DFT results

Ta2O3Br3 (Pmmm)
functional: HSE06 hybrid DFT
calculated band gap: 1.7 eV

Ba4CrHfMo2O12 (R-3m)
functional: r2SCAN meta-GGA
calculated band gap: 0.0 eV

BiMgZnAlTe₂ (No. 156)
functional: HSE06 hybrid DFT
calculated band gap: 1.2 eV

BaGe₂Se₅ (No. 227)
functional: r2SCAN+rVV10
calculated band gap: 1.8 eV

ZnAl₃ZrN₅ (No. 160)
functional: DD-RSH-CAM with spin-orbit coupling
calculated band gap: 3.6 eV

GeSi2Sb (R-3m)
functional: r2SCAN+D4
calculated band gap: 0.4 eV

PbCO₃ (No. 186)
functional: HSE06 hybrid DFT
calculated band gap: 4.3 eV
expt.: PbCO3 (Pnma): band gap = 4.4 eV

CaIn₂O₄ (No. 227)
functional: r2SCANh
calculated band gap: 3.5 eV
expt.: CaIn2O4 (orthorhombic, Pnma): band gap = 3.88 eV (powder, diffuse reflectance)